Simulation summary

Compound, Symmetry, expt., Method, Remark, Result
triclinic Ba₃SrN₄I₂, "P1, #1", -, r2SCAN, -, ΔHf -1.2 eV/atom
corundum V₂O₃, -, volume = 9.91 Å³/atom (diffraction), r2SCAN, doubtful, mean atomic volume 10 Å3/atom